## monoclinic KTlS (P2₁/m)
an optimally tuned hybrid with spin-orbit coupling results
calculated band gap Eg: 2.54 eV

## rhombohedral SbSeI (R-3m)
rev-vdW-DF2 results
calculated band gap Eg: 0.57 eV
measured: SbSeI (Pnma): band gap 1.7 eV (single crystal, indirect)

## monoclinic K₄MgZnSi₂ (C2/m)
DFT-HSE06 results
calculated band gap Eg: 0.71 eV

## tetragonal Ba₃VO₅ (P4/mmm)
r2SCAN+U results
calculated band gap Eg: 1.13 eV

## elpasolite Cs₂NaInF₆
DFT-HSE06 results
calculated band gap Eg: 7.76 eV

## Cs2TlScF6 (Fm-3m)
DFT-HSE06 results
calculated band gap Eg: 6.29 eV

## orthorhombic KPaF₆ (Cmme)
DFT-HSE06 results
calculated band gap Eg: 6.45 eV

## monoclinic LiLu₂NbO₆ (P2₁)
DFT-HSE06 results
calculated band gap Eg: 5.58 eV

## tetragonal ScZr₂TaO₈ (I-42m)
DFT-r2SCAN results
calculated band gap Eg: 4.42 eV

## triclinic Hg₃(BO₃)₂ (P-1)
r2SCAN+rVV10 results
calculated band gap Eg: 2.61 eV

## cubic Cs₂SrCaH₆ (Fm-3m)
DFT-HSE06 results
calculated band gap Eg: 4.08 eV

## rhombohedral GaCr(BO₃)₂ (R-3)
r2SCAN+U results
calculated band gap Eg: 3.53 eV

## orthorhombic NaLiSe (Pnma)
DFT-HSE06 results
calculated band gap Eg: 3.49 eV

## orthorhombic CsCoCl₄ (F222)
r2SCAN+U results
calculated band gap Eg: 1.67 eV

## AgIrTe2 (Fd-3m)
DFT-HSE06 results
calculated band gap Eg: 0.00 eV

## tetragonal MgAl₂SnP₄ (I-4)
r2SCANh results
calculated band gap Eg: 2.24 eV

## hexagonal Ac₆AgIn₂ (P-62m)
DFT-r2SCAN results
calculated band gap Eg: 0.00 eV

## Ca2TiO4 (I4/mmm)
DFT-HSE06 results
calculated band gap Eg: 3.45 eV

## AcMnO3 (Imma)
DFT-r2SCAN results
calculated band gap Eg: 0.00 eV

## monoclinic LiGe₂VO₆ (C2/c)
r2SCAN+U+rVV10 results
calculated band gap Eg: 1.72 eV

## CsCl-type CsBr (Pm-3m)
DD-r2SCANH with spin-orbit coupling results
calculated band gap Eg: 7.28 eV
measured: band gap 7.3 eV

## tetragonal CsNaTe (P4/nmm)
G0W0 with spin-orbit coupling results
calculated band gap Eg: 3.52 eV

## hexagonal CsRh₃S₄ (P6/mmm)
DFT-HSE06 results
calculated band gap Eg: 0.00 eV

## tetragonal CeCdV₂O₈ (I-4m2)
DFT-HSE06 results
calculated band gap Eg: 3.25 eV

## trigonal CuNiO₂ (P3₁21)
DFT-r2SCAN results
calculated band gap Eg: 0.42 eV
measured: CuNiO2 (phase not stated): band gap 2.4 eV (sol-gel film on p-Si)

## tetragonal SnF₄ (I4/mmm)
DFT-HSE06 results
calculated band gap Eg: 5.67 eV

## hexagonal ScMoBe₄ (P-6m2)
rev-vdW-DF2 results
calculated band gap Eg: 0.00 eV

## MgAs2O6 (P-31m)
DFT-HSE06 results
calculated band gap Eg: 5.29 eV

## orthorhombic BaSbO₂Cl (Cmcm)
DFT-HSE06 results
calculated band gap Eg: 4.02 eV

## orthorhombic CsLuCdTe₃ (Cmcm)
DFT-HSE06 results
calculated band gap Eg: 2.27 eV

## trigonal LiLaTe₂ (P3m1)
DFT-HSE06 results
calculated band gap Eg: 2.33 eV

## hexagonal ordered AgTe₀.₅S₁.₅ (P6₃cm)
DFT-HSE06 results
calculated band gap Eg: 1.90 eV